DFT results

[r²SCAN] In1 N4 Sc1 Y2 (space group Cm), +2% biaxial strain in (001), no Poisson relaxation: min. optical phonon freq. at Γ (imag. as negative) = 89.81 cm⁻¹, direction-averaged optical dielectric constant = 8.389, n_∞ (orientational average) = 2.896
[PET-OMat-S+D3(BJ) (machine-learned potential)] Cd1 Hg1 S1 Se1 (space group P3m1): min. optical phonon freq. at Γ (imag. as negative) = 28.25 cm⁻¹
[PBEsol] Ge2 Sb1 Sc1 Te5 (space group P3m1), fixed Ge₂SbGaTe₅ cell: calculated bandgap energy = 0.3 eV
[PBEsol] Bi1 Te1 (space group Fm3̄m): electronic density of states near the Fermi level (within about 0.2 eV) = 0.822 states/eV per atom
[PBE+D3(BJ)] Ag1 B2 Na1 Te4 (space group I422) (remark: doubtful: it includes the strain energy of another functional's geometry): enthalpy of formation = 0.1 eV/atom
[TPSS] Pt3TeSe5 (space group P3m1), +2.4% biaxial strain in the (0001) plane, other dimensions held: calculated bandgap energy = 0.0 eV
[PBEsol] Cu3Au-type LiAu₃: V/N = 16 Å³/atom [experimental value: volume 15.68 Å³/atom (diffraction)]
[PBEsol] Ni10 Si3 Zn3 (space group Amm2), +1.5% biaxial strain in (010), no Poisson relaxation: electronic density of states near the Fermi level (within about 0.4 eV) = 0.534 states/eV per atom, total energy per atom referenced to zero strain = 5.724 meV atom⁻¹, mean in-plane normal stress in the tension-positive convention = 5.684 GPa
[PBE] Co1 Cu2 Ni1 (space group Cmmm), fixed CoPt₂Ni cell: mean nearest-neighbour distance = 2.652 Å, Cu-site bond length averaged over the 12 nearest neighbours = 2.671 Å
[PBE] Cl2 Co1, atomically thin sheet, uniaxially strained by +2% along a shortest lattice vector: E_vac − E_VBM = 6.3 eV
[PBE] TiVGe2Si2 (space group F222), +1.6% uniaxial strain along [100]: electronic density of states near the Fermi level (within about 0.2 eV) = 0.378 states/eV per atom, total energy per atom referenced to zero strain = 2.992 meV atom⁻¹, applied uniaxial stress (σ > 0 for tension) = 4.030 GPa
[rigid-ion Morse (force field)] Ge1 Mg2 O6 Ti1 (space group R3), -2% biaxial strain parallel to (0001): total energy per atom referenced to zero strain = 11.53 meV atom⁻¹, mean in-plane normal stress in the tension-positive convention = -9.263 GPa
[GFN1-xTB (tight binding)] lonsdaleite-type Sn, -2% biaxial strain parallel to (112̄0): V/N = 34 Å³/atom [experimental value: unstrained Sn (I41/amd): volume 27.05 Å³/atom (diffraction)]
[MACE-MPA-0 (machine-learned potential)] F4 Mg1 Pd1 (space group Cmmm): V/N = 13 Å³/atom
[PBEsol] NaLiS2 (space group P3m1), +0.5% biaxial strain in the (0001) plane: out-of-plane strain ε_⊥ for the (0001) orientation = -0.164 %
[PBEsol] Nb1 O8 Ti2 V1 (space group Pmmm), -1% biaxial strain parallel to (100): magnetic moment per atom = 0.1 μ_B/atom
[SevenNet-l3i5+D3(BJ) (machine-learned potential)] Janus SnSSe: bulk elastic modulus = 32 GPa
[PBEsol] Hf1 N8 Nb7 (space group P2/m): electronic density of states near the Fermi level (within about 0.4 eV) = 0.402 states/eV per atom
[revPBE] Ag1 Au3 O2 (space group R3̄m): average electron effective mass = 0.92 m₀
[r²SCAN+rVV10] Cl1 F1 Li2 (space group P4/mmm): V/N = 12 Å³/atom
[LDA] Cr1 Li3 S4 (space group P4̄3m): V/N = 23 Å³/atom
[PBE+D3(BJ)] NbWSe3Te (space group P3m1): V/N = 21 Å³/atom
[r²SCAN] Al2 As1 Ga1 N2 (space group P3m1): electronic density of states near the Fermi level (within about 0.2 eV) = 0.188 states/eV per atom
[PBEsol] Co3 Sn2 (space group R3̄m): magnetic moment per atom = 0.3 μ_B/atom
[HSE06@PBE] Ba1 Hf2 O6 Sr1 (space group P4/mmm), +0.8% biaxial strain parallel to (001): calculated minimum direct energy gap = 5.614 eV
[PBEsol] Cd1 Pb1 Te2 (space group R3̄m), -0.75% biaxial strain parallel to (0001): V/N = 30 Å³/atom
[PET-OMat-S (machine-learned potential)] Al5 Co3 Ir2 (space group P6̄m2): V/N = 14 Å³/atom
[LDA] Cd1 Se1 Te1 Zn1 (space group R3m), +1.2% biaxial strain parallel to (101̄0): min. optical phonon freq. at Γ (imag. as negative) = 35.73 cm⁻¹
[PBE+D3(BJ)] Bi8 S1 Se3 (space group P3m1): enthalpy of formation = -0.2 eV/atom
[r²SCAN] L11 PtCu (space group R-3m), +1% biaxial strain in the (0001) plane: V/N = 14 Å³/atom
[r²SCAN] In1 N2 Sc1 (space group R3̄m): calculated minimum direct energy gap = 1.829 eV
[revTPSS] Fe3 Ga1 Zr2 (space group P6₃/mmc): magnetic moment per atom = 0.6 μ_B/atom